Crystal	Space group	System	Functional	Remark	Result	expt.
Hf3N4Zr	Cmmm	-	r2SCAN+D3(BJ)-ATM	-	density of states within about 0.2 eV of the Fermi energy 0.311 states/eV per atom; isotropic shear modulus μ (Hill approximation) 164.2 GPa; modulus of elasticity (Hill average) 412.2 GPa; ν (Hill average) 0.255; polycrystalline longitudinal elastic wave velocity vl 6.408 km/s; polycrystalline shear wave velocity 3.673 km/s	-
AsBrNaY	R3m	+2% biaxial strain in the (0001) plane, other dimensions held	GW (G₀W₀@PBEsol)	-	computed Eg^dir 3.141 eV	-
1T-MoTe2	P-3m1	-	HSE03	-	computed band gap 0.00 eV	MoTe2 (2H, P63/mmc): band gap 0.86 eV (300 K, near-infrared transmission in diamond anvil cell)
AlCLi	P6_3/mmc	-	DFT-PBE	-	lowest optical-branch frequency at the BZ center (negative for an imaginary mode) -106.2 cm⁻¹; relative permittivity εr (electronic contribution, averaged over directions) 9.747; directionally averaged long-wavelength refractive index 3.122	-
CaO9Ta2Y2	I4/mmm	at 4 GPa	mBJ	-	average electron effective mass 0.54 m_e	-
ZrSi7C8	P3m1	-	AM05	doubtful: it includes the strain energy of another functional's geometry	ΔHf -0.15 eV/atom	-
As2In7P5	Imm2	Imm2 order with 43% unlike pairs	HSE06+D3(BJ)	-	computed band gap 1.12 eV	-
CoCu2MnO4	I-4m2	-	LDA+U	-	total magnetic moment per atom 0.92 μ_B/atom	-